According to PBE, O2Ti(001) surface (Pnma, orthorhombic) (4.5 Å film) has an ionization energy of 6.36 eV. In the lab, O2Ti (P42/mnm) shows an ionisation energy of 7.57 eV (single crystal, (001) face, UPS work function plus XPS valence-band edge).
At the PBEsol level, ordered Cd0.2Hg0.8Te (R3m, rhombohedral) (remark: without LO-TO splitting) shows a highest zone-center phonon of 148 cm⁻¹. Experiment gives Cd0.2Hg0.8Te (alloy, F-43m) a highest zone-centre phonon of 154.2 cm⁻¹ (film, 30 K, far-infrared reflectivity).
According to PBEsol, a neutral arsenic antisite on the indium site (As_In) in ordered In0.5Ga0.5As (P3m1, trigonal) (36-atom cell) (remark: doubtful) has a net spin moment of the cell of 0.246 μB and a largest spin moment on one atom of 0.029 μB.
At the PBE level, As2MoNb(100) surface (Imm2, orthorhombic) (5.0 Å film) (remark: doubtful: it includes the strain energy of another functional's geometry) shows a surface energy of 1.50 J/m².
According to PBE+D3, arsenic incorporated on the phosphorus sublattice (As_P) (site 3 of 3) in Cu6P5Sr2 (Fmmm, orthorhombic) (1 in 10) has a density of states within about 0.4 eV of the Fermi level of 0.222 states/eV per atom.
At the LDA level, a slab model of the (110) surface of GaN (about 8 Å thick, with In for the outermost Ga) shows a mean distance to the nearest neighbour of 1.946 Å, a height between the outermost atoms of 6.725 Å and a distance from a replaced site to the nearest atom of the rest of the film of 2.043 Å.
According to PET-OMat-S (machine-learned potential), ordered Al0.375In0.375Ga0.25P0.75As0.25 (P1, triclinic) has a formation energy of -0.39 eV per atom.
At the r2SCAN level, the (10-10) surface of ZrOs2 (P63/mmc) (9.0 Å film) shows a density of states within about 0.2 eV of the Fermi level of 1.063 states/eV per atom.
At the HSE06 level, ordered PbS0.5Se0.5(100) surface (Pmn21, orthorhombic) (8.6 Å film) shows an electron affinity of 3.29 eV.
At the HSE06@PBE level, a 2D slab of O3PdSe (P21/m, monoclinic) (1 layer) shows an ionization energy of 6.33 eV.
At the GLLB-SC level, a sheet of HfZrS6 (Pm) (1 layer) shows a theoretical band gap of 2.07 eV.
At the vdW-DF-cx level, lead incorporated on the titanium sublattice (Pb_Ti) in STi (P-6m2, hexagonal) (1 in 18) (remark: doubtful: it includes the strain energy of another functional's geometry) shows a substitution energy of 5.59 eV.
According to PBEsol, C2HfSi (P3m1, trigonal) has a lowest optical phonon at the zone centre (negative if imaginary) of 22.68 cm⁻¹.
According to HSE06@PBE, ordered Sn0.5Si0.5O2(100) surface (Pmn21, orthorhombic) (5.9 Å film) has an electron affinity of 5.79 eV.
At the PET-OMat-S+D3(BJ) (machine-learned potential) level, a 2D slab of SbSe3Sr (R-3, rhombohedral) (1 layer) shows a formation energy of -0.70 eV per atom.
According to rSCAN, the (010) surface of Sb4Se3Te3 (C2/m) (6.2 Å film) has a work function of 4.89 eV.
At the RPBE level, wurtzite AsIn(10-10) surface (P63mc, hexagonal) (11.3 Å film) (remark: doubtful: it includes the strain energy of another functional's geometry) shows a surface energy of 0.30 J/m². Measurements on AsIn (F-43m) find a surface energy of 0.43 J/m² (single crystal, (110) face, indentation).
According to SevenNet-l3i5 (machine-learned potential), HfN3Ti2 (P-3m1, trigonal) has a formation energy of -1.76 eV per atom.
At the r2SCAN+D3(BJ)-ATM level, aluminum incorporated on the hafnium sublattice (Al_Hf) in HfPtS2Se2 (Imm2, orthorhombic) (1 in 4) (remark: doubtful: it includes the strain energy of another functional's geometry) shows a substitution energy of 2.37 eV.
According to MACE-MPA-0 (machine-learned potential), bismuth incorporated on the titanium sublattice (Bi_Ti) (site 1 of 3) in CN3NbTi3 (R3m, rhombohedral) (1 in 12) has a substitution energy of 8.42 eV.
At the r2SCAN level, CsH2PO4 (P21/m) (remark: doubtful: it includes the strain energy of another functional's geometry) shows a formation energy of -1.99 eV per atom. When CsH2PO4 (P21/m) is measured, the formation enthalpy is -374 kcal/mol (298 K).
At the PBE level, Nb2W (P-3m1, trigonal) (under +1% of biaxial strain in the (0001) plane ({111} on the underlying cubic axes)) shows a lattice constant a of 4.647 Å and a lattice constant c of 2.784 Å.
At the r2SCAN level, a neutral S vacancy in SnS2 (I-42d) (30-atom cell, Sn-rich) shows a formation energy of 0.54 eV.
At the PBEsol level, Sn2Ge4TeSe5 (P1) shows a theoretical band gap of 0.20 eV.
According to PBE, a (110) film of InTe (about 11 Å thick, with Cd for the outermost In) has a mean distance to the nearest neighbour of 3.009 Å, a height between the outermost atoms of 8.813 Å and a distance from a replaced site to the nearest atom of the rest of the film of 2.948 Å.
At the PBE+D3 level, a neutral aluminum-site vacancy (V_Al) in Al2O3 (Pbcn, orthorhombic) (40-atom cell, O-rich) (remark: doubtful: it includes the strain energy of another functional's geometry) shows a formation energy of 3.80 eV.
At the vdW-DF level, a neutral sulfur-site vacancy (V_S) (site 1 of 3) in NbS3SeW (P3m1, trigonal) (24-atom cell, from the pure elements) (remark: doubtful: it includes the strain energy of another functional's geometry) shows a formation energy of 3.12 eV.
At the PBE level, BiO8Si2Ta (I-4m2, tetragonal) shows an elastic constant C13 of 123.8 GPa, an elastic constant C33 of 439.1 GPa and an elastic constant C44 of 67.19 GPa.
According to PBE, nitrogen incorporated on the oxygen sublattice (N_O) (4-fold site) in M'-O4TaY (P2/c, monoclinic) (12.5% N) has a theoretical widest gap near the Fermi level of 2.417 eV and a theoretical gap between filled and empty levels of 0.190 eV. As measured, O4TaY (P2/c) has an optical gap of 5.1 eV (at an unstated temperature, from absorption and luminescence, on a powder).
According to PBEsol, the (311) surface of CoCu2 (Fm-3m) (6.6 Å film) has a magnetic moment of 0.59 μB per atom.
According to r2SCAN, Tl (P63/mmc, hexagonal) has a density of states within about 0.2 eV of the Fermi level of 0.431 states/eV per atom and a mean Fermi velocity of 10.91 10⁵ m/s.
According to LDA, a sheet of SnPtS2Se2 (P2/m) (2 layers) has an electron effective mass of 1.28 electron masses.